Simulation summary

Calculations on neutral antisite Ga on the Sb sublattice (next to 3 Ga and 1 In) in As2GaIn2Sb (P3m1) (pure-element reservoirs, 36-atom supercell) with DFT-PBE yield a formation energy E_f of 1.07 eV.

With DFT-r2SCAN, we obtain for Ga substituting for Al in Pt2CuAl (P4/mmm) (1 in 8) a substitutional energy of 0.94 eV.

Calculations on the (110) facet of ordered Sc0.6Ga0.4N (I4/mmm) (6.6-Å-thick slab) with DFT-PBEsol yield a calculated bandgap energy of 0.84 eV.

With DFT (LDA), we obtain for a (010)-oriented slab of TaW (~12 Å thick ({110} of the parent cubic lattice), outermost Ta replaced by Nb) a density of electronic states g(E) within roughly 0.2 eV on either side of the Fermi level of 0.798 states/eV per atom.

Calculations on a Cd atom occupying a Mn lattice site (site 1 of 2) in tetragonal spinel Mn3O4 (1 of 12 replaced) with revPBE (remark: not the ground state) yield a substitutional energy of 0.86 eV.

Calculations on the (110) facet of ordered CuIn0.5Al1.5 (Fmm2) (8.6-Å-thick slab) with rVV10 (remark: doubtful) yield a density of electronic states g(E) within roughly 0.2 eV on either side of the Fermi level of 0.359 states/eV per atom.

Calculations on the (100) facet of NTaZr (P4/nmm) (7.7-Å-thick slab) with DFT-PBEsol yield an average distance from each atom to its closest neighbor of 2.115 Å, a slab thickness between the outermost nuclei of 6.145 Å and a minimum interatomic distance of 1.987 Å.

Calculations on Hf substituting for In (site 1 of 2) in InAlSb2 (Cm) (12.5% Hf) with DFT-PBEsol (remark: doubtful: the moment doesn't fit the electron count, so bands are partly filled on this k-mesh) yield a total spin magnetic moment of the cell of 0.889 Bohr magnetons and a largest atomic spin magnetic moment of 0.371 Bohr magnetons.

With DFT-PBEsol, we obtain for SnGe5Si2 (P3m1) a density of electronic states g(E) within roughly 0.4 eV on either side of the Fermi level of 0.096 states/eV per atom.

Calculations on SeTeTi (R3m) with PBE+D3(BJ) yield a density of electronic states g(E) within roughly 0.2 eV on either side of the Fermi level of 0.536 states/eV per atom and a mean carrier speed at the Fermi energy of 1.878 10⁵ m/s.

With DFT-PBE, we obtain for the (11-20) facet of CNTi2 (R-3m) (7.6-Å-thick slab) an average distance from each atom to its closest neighbor of 2.061 Å, a slab thickness between the outermost nuclei of 6.120 Å and a minimum interatomic distance of 1.999 Å.

Calculations on Pt3Si2 (Cmcm) with RPBE (remark: doubtful: it includes the strain energy of another functional's geometry) yield an E_form of -0.60 eV per atom.

Calculations on a (110)-oriented slab of BV (thickness ~8 Å, Ta replacing the outermost V atoms) with DFT-PBE yield an electron work function of 4.30 eV.

With DFT-PBE, we obtain for Al2AsGa2NP2 (Pm) an average distance d_avg from P to the 4 nearest atoms of 2.372 Å and an average distance d_avg from As to the 4 nearest atoms of 2.408 Å.

Calculations on AlRu3Sc2 (P-3m1) with PET-MAD-S 1.6 (machine-learned potential) yield a Hill-averaged shear modulus GH of 64.26 GPa, an isotropic Young's modulus in the Voigt–Reuss–Hill (VRH) scheme of 169.3 GPa, a Γ-point frequency of the computational cell's topmost phonon branch of 276.9 cm-1, a mixing enthalpy with respect to Pm-3m ScRu and Pm-3m AlRu of 12.85 meV atom⁻¹, a Poisson's ratio (Hill) of 0.317 and a vL (polycrystal) of 5.627 km s⁻¹.

Calculations on the (001) facet of GeSiTi (C2/c) (8.6-Å-thick slab) with DFT-PBE yield an electron work function of 3.86 eV.

Calculations on ordered InAs0.2Sb0.8 (R3m) with MACE-MPA-0 (machine-learned potential) yield a Hill-averaged shear modulus GH of 17.32 GPa, an isotropic Young's modulus in the Voigt–Reuss–Hill (VRH) scheme of 45.70 GPa, an elastic stiffness c11 of 72.00 GPa, an elastic stiffness c12 of 31.07 GPa, an elastic stiffness c13 of 24.61 GPa and an elastic stiffness c33 of 74.86 GPa.

Calculations on a N atom occupying a C lattice site (site 1 of 3) in C5HfTa4 (R-3m) (5% N-doped) with r²SCAN+rVV10 yield a density of electronic states g(E) within roughly 0.4 eV on either side of the Fermi level of 0.258 states/eV per atom.

With DFT-PBEsol, we obtain for the (11-20) facet of AlAsInSb (R3m) (3.9-Å-thick slab) an average distance from each atom to its closest neighbor of 2.527 Å, a slab thickness between the outermost nuclei of 3.495 Å and a minimum interatomic distance of 2.411 Å.

Calculations on a sheet of Al2PCl (Pmn21) (1 layer) with RPBE+D3 yield an ionization energy of 6.01 eV.

With PBE+D3(BJ), we obtain for an isolated sheet of I2O6S (C2/c) (1L nanosheet) an average distance from each atom to its closest neighbor of 1.723 Å, a thickness t measured between outermost atomic centres of 1.811 Å, a lattice parameter a of 4.676 Å and a unit-cell parameter b of 15.32 Å.

With CHGNet 0.3.0 (machine-learned potential), we obtain for tetragonal rutile O2V (remark: doubtful: it relaxed to a cell whose proportions differ from the given one's by over 8%) a mean atomic volume of 10.3 Å³/atom. When it is measured, the volume is 9.77 Å³/atom (diffraction).

Calculations on CGePbSi (P3m1) with DFT-PBEsol yield a density of electronic states g(E) within roughly 0.4 eV on either side of the Fermi level of 0.147 states/eV per atom.

With DFT (LDA), we obtain for the (100) facet of HfO2 (P42/nmc) (7.1-Å-thick slab) a CBM depth below vacuum of 2.57 eV. Experimentally, HfO2 (phase not stated) has an electron affinity of 2.5 eV.

Calculations on a Ga atom occupying a Si lattice site in β-N4Si3 (P63/m) (1 of 12 replaced) with PW91 (remark: doubtful: the moment doesn't fit the electron count, so bands are partly filled on this k-mesh) yield a total spin magnetic moment of the cell of 0.752 Bohr magnetons and a largest atomic spin magnetic moment of 0.194 Bohr magnetons.

Calculations on an isolated sheet of HLiO (P4/nmm) (2-layer) with DFT (LDA) yield a cleaving energy of 0.34 J/m2.

Calculations on Al2Cu3 (C2/m) with DFT-PBE yield a minimum interatomic distance of 2.571 Å.

Calculations on PdTaNbS6 (Cm) with DFT-PBEsol yield a density of electronic states g(E) within roughly 0.2 eV on either side of the Fermi level of 0.163 states/eV per atom.

With DFT-PBEsol, we obtain for a neutral Mg vacancy (site 2 of 3) in LiMg7 (P-6m2) (under +0.5% of biaxial strain in the (0001) plane, 48-atom cell) a density of electronic states g(E) within roughly 0.4 eV on either side of the Fermi level of 0.411 states/eV per atom.

With DFT-PBEsol, we obtain for AlCdIn2Ni4Zr2 (Amm2) a ρ of 8.077 g/cm³, an average distance from each atom to its closest neighbor of 2.558 Å, a lattice parameter a of 3.393 Å, a unit-cell parameter b of 9.847 Å, a c-axis lattice parameter of 9.675 Å and an average distance d_avg from Cd to the 6 nearest atoms of 2.711 Å.

Calculations on a (110)-oriented slab of HgSe (thickness ≈ 9 Å) with DFT-HSE06 yield a calculated bandgap energy of 1.29 eV.

Calculations on Li2Ga2SeS3 (Cm) with DFT-PBEsol yield a bulk modulus B0 of 43 GPa.